Calculated properties

formula & space group & system & experimental value & theory & remark & result \\
\hline
TiSn2S6 & - & sheet, +0.75% biaxial strain in its plane & - & LDA & - & calculated direct gap E_g,dir 0.862 eV \\
RuMgO₃ & R-3 & on the lattice of MgFeO3 & - & PBE & - & mean nearest-neighbor separation 1.938 angstrom; mean distance between the ruthenium site and the 6 closest atoms 1.986 angstrom \\
Mo₄SSe₇ & Cm & at 3 GPa & - & r²SCAN+rVV10 & - & volume per atom 19.3 Å³ per atom \\
Pd₂PtFe₉ & P4/mmm & -0.5% biaxial strain in the (001) plane & - & EAM (force field) & - & volume per atom 12.4 Å³ per atom \\
mercury telluride & P3₂21 & - & HgTe (zinc blende, F-43m): highest zone-centre phonon = 116 cm⁻¹ (film, 1.5 K, resonant Raman scattering) & PBE & without LO-TO splitting & ω_max(Γ) 168 cm⁻¹ \\
VPO₃ & - & 2D sheet & - & WC & doubtful & CBM depth below vacuum 4.93 eV \\
TlLaMg & P-62m & +1.6% uniaxial strain along [11-20] & - & PBEsol & - & ΔE vs. the undeformed cell 1.539 meV/atom; uniaxial tensile stress (negative in compression) 1.071 GPa \\
silicon & Ia-3 & - & Debye temperature = 517 K (polycrystal, calorimetric, low-temperature heat capacity) & LDA & doubtful & Θ_D (elastic) 607.0 K \\